Calculated properties

Calculations on CoWP [Pnma, orthorhombic] with PBE+SOC yield a D(E) averaged from about 0.4 eV below to about 0.4 eV above EF of 0.638 states/eV per atom. Calculations on ordered TiNiGe0.5Si0.5 [P21/m, monoclinic] (ε_biax = +1% in the (010) plane) with DFT (PBEsol) (remark: doubtful: the average over energy may be far from the value at the Fermi level itself, and can even change the other way) yield a D(E) averaged from about 0.4 eV below to about 0.4 eV above EF of 0.540 states/eV per atom. With DFT (r2SCAN), we obtain for Ti2Ta2NbVC6 [Amm2, orthorhombic] (uniaxial [001] strain of -3%) a D(E) averaged from about 0.4 eV below to about 0.4 eV above EF of 0.374 states/eV per atom, an E_strain of 18.71 meV atom⁻¹ and a uniaxial stress (+ tensile, − compressive) of -19.88 GPa. With rVV10, we obtain for NbMo2WSe8 [Pmm2, orthorhombic] (+1.5% biaxial strain in (010), no Poisson relaxation) a D(E) averaged from about 0.4 eV below to about 0.4 eV above EF of 0.366 states/eV per atom, an E_strain of 5.878 meV atom⁻¹ and an average in-plane normal stress (+ tensile, − compressive) of 2.768 GPa. Calculations on PbSiGe2 [Ima2] (Ima2 order) with optB88-vdW yield a D(E) averaged from about 0.4 eV below to about 0.4 eV above EF of 0.152 states/eV per atom. With DFT (PBEsol), we obtain for K2W3O9 [P-3m1, trigonal] (uniaxial [11-20] strain of -1.5%) a D(E) averaged from about 0.4 eV below to about 0.4 eV above EF of 0.163 states/eV per atom, an E_strain of 2.639 meV atom⁻¹ and a uniaxial stress (+ tensile, − compressive) of -4.309 GPa. In experiments on unstrained Mn3GaN (cubic, Pm-3m), the ordered moment is 2.34 μB (for Mn, 4.2 K). With DFT (PBEsol), we obtain for manganese gallium nitride [P4/mmm, tetragonal] (ε_biax = -3% in the (001) plane) (remark: not the ground state) a D(E) averaged from about 0.4 eV below to about 0.4 eV above EF of 0.929 states/eV per atom, a largest local magnetic moment (spin contribution) of 1.174 Bohr magnetons, an E_strain of 31.57 meV atom⁻¹ and an average in-plane normal stress (+ tensile, − compressive) of -17.08 GPa. With r2SCAN+rVV10, we obtain for WSn2NbS8 [P3m1, trigonal] (remark: doubtful) a D(E) averaged from about 0.4 eV below to about 0.4 eV above EF of 0.223 states/eV per atom. With RPBE, we obtain for iron [Im-3m, cubic] (NM calculation) a D(E) averaged from about 0.4 eV below to about 0.4 eV above EF of 2.767 states/eV per atom. Measurements on YMn6Sn6 (P6/mmm) find an ordered moment of 2.15 μB (powder, for Mn, 2 K, neutron diffraction). With WC, we obtain for Y166 [P6/mmm, hexagonal] a D(E) averaged from about 0.4 eV below to about 0.4 eV above EF of 0.595 states/eV per atom, a spin polarization around the Fermi energy of -15.96 % and a largest local magnetic moment (spin contribution) of 2.355 Bohr magnetons. Calculations on La3YFe4O12 [Im-3m] with DFT (PBEsol) yield a D(E) averaged from about 0.4 eV below to about 0.4 eV above EF of 0.485 states/eV per atom, a spin polarization around the Fermi energy of -65.57 % and a largest local magnetic moment (spin contribution) of 2.439 Bohr magnetons. Calculations on ordered NiGe0.5Si0.5 [P21/c, monoclinic] with WC yield a D(E) averaged from about 0.4 eV below to about 0.4 eV above EF of 0.310 states/eV per atom. Calculations on Zr3Si5C4Ge4 [P3m1, trigonal] (P = 5 GPa) with DFT (PBEsol) yield a D(E) averaged from about 0.4 eV below to about 0.4 eV above EF of 0.266 states/eV per atom. Calculations on LiGaVS4 [Imma, orthorhombic] (ε_biax = +3% in the (100) plane) with DFT (PBEsol) yield a D(E) averaged from about 0.4 eV below to about 0.4 eV above EF of 0.445 states/eV per atom, a spin polarization around the Fermi energy of 57.42 %, a largest local magnetic moment (spin contribution) of 0.923 Bohr magnetons and an average in-plane normal stress (+ tensile, − compressive) of 2.909 GPa. Calculations on AlB5N3P3 [Amm2, orthorhombic] with PBE+D3(BJ) (remark: doubtful) yield a D(E) averaged from about 0.4 eV below to about 0.4 eV above EF of 0.135 states/eV per atom. With DFT (LDA), we obtain for ordered Sn0.5Ge0.25Si0.25S2 [Cmm2, orthorhombic] a D(E) averaged from about 0.4 eV below to about 0.4 eV above EF of 0.212 states/eV per atom. Calculations on Au2Nb3S6Te [P-62m, hexagonal] with DFT (LDA) yield a D(E) averaged from about 0.4 eV below to about 0.4 eV above EF of 0.371 states/eV per atom. Calculations on Ta5NbN6 [Cm, monoclinic] with PW91 (remark: doubtful) yield a D(E) averaged from about 0.4 eV below to about 0.4 eV above EF of 0.118 states/eV per atom. With DFT (PBEsol), we obtain for ordered TiMoGe1.5Si2.5 [Amm2, orthorhombic] a D(E) averaged from about 0.4 eV below to about 0.4 eV above EF of 0.451 states/eV per atom. With DFT (PBEsol), we obtain for AlZrTaC3 [C2/c] a D(E) averaged from about 0.4 eV below to about 0.4 eV above EF of 0.207 states/eV per atom. With revPBE, we obtain for ZrTaCu2 [P4mm, tetragonal] (P = 6 GPa) a D(E) averaged from about 0.4 eV below to about 0.4 eV above EF of 0.887 states/eV per atom. Calculations on ordered W0.5Mo0.5Te2 [Pmn21, orthorhombic] with DFT (LDA) yield a D(E) averaged from about 0.4 eV below to about 0.4 eV above EF of 0.334 states/eV per atom. Calculations on W2V2S7Se [Pm] with optB88-vdW yield a D(E) averaged from about 0.4 eV below to about 0.4 eV above EF of 0.334 states/eV per atom, a spin polarization around the Fermi energy of -16.26 % and a largest local magnetic moment (spin contribution) of 0.570 Bohr magnetons. Calculations on AlB2Sb3 [P-6m2, hexagonal] with DFT (LDA) yield a D(E) averaged from about 0.4 eV below to about 0.4 eV above EF of 0.327 states/eV per atom.